Simulation summary

intermetallic Ag$_4$CuInSn$_2$ in No. 6 (-1% biaxial strain in the (010) plane) was studied in DFT (PBE), where its cell volume per atom equals 20 Å3/atom. Within DFT (PBEsol), CdZn$_5$S$_6$ (cadmium zinc sulfide) in No. 156 (-1.5% biaxial strain in the (0001) plane) is found to have a cell volume per atom of 20 Å3/atom. Within GFN1-xTB (tight binding), SiGe in No. 156 is found to have a cell volume per atom of 23 Å3/atom. HfZr in P-6m2 was studied in SevenNet-l3i5 (machine-learned potential), where its cell volume per atom equals 23 Å3/atom. Within PET-OMat-S (machine-learned potential), intermetallic CoAuCuIn in No. 216 (-3.6% biaxial strain in the (110) plane) is found to have a cell volume per atom of 15 Å3/atom. Within RPBE, SiC in No. 156 is found to have a cell volume per atom of 11 Å3/atom. Experimentally, SiC (R3m) has a volume of 10.33 Å³/atom (diffraction). HgZnS$_2$ (mercury zinc sulfide) in No. 156 was studied in DFT (PBE), where its cell volume per atom equals 23 Å3/atom. Within PW91, CdSiNSb in No. 156 (+1.5% uniaxial strain along [1-100]) is found to have a cell volume per atom of 22 Å3/atom. WO$_3$ (tungsten oxide) in No. 63 (+1.2% uniaxial strain along [001]) was studied in DFT (PBE), where its cell volume per atom equals 14 Å3/atom. When unstrained WO3 (P21/c) is measured, the volume is 13.24 Å³/atom (diffraction). Bi3SbSeTe5 in Cm (+2% biaxial strain in the (100) plane) was studied in GFN1-xTB (tight binding), where its cell volume per atom equals 30 Å3/atom. Ge$_4$SSe$_3$ in No. 9 was studied in rev-vdW-DF2, where its cell volume per atom equals 23 Å3/atom. BaCuB$_2$O$_5$ in No. 5 was studied in PET-OMat-S (machine-learned potential), where its cell volume per atom equals 14 Å3/atom. In experiments on it, the volume is 13.04 Å³/atom (diffraction). Within PBE+U, KPdNiF5 in Imma is found to have a cell volume per atom of 15 Å3/atom. Within SevenNet-0+D3(BJ) (machine-learned potential), InAlO3 in C2/m is found to have a cell volume per atom of 11 Å3/atom. Within DFT (PBE), Sn$_2$PbSi (tin lead silicide) in No. 156 is found to have a cell volume per atom of 34 Å3/atom. hexagonal close-packed Pd was studied in GFN1-xTB (tight binding), where its cell volume per atom equals 16 Å3/atom. In experiments on Pd (Fm-3m), the volume is 14.75 Å³/atom (diffraction).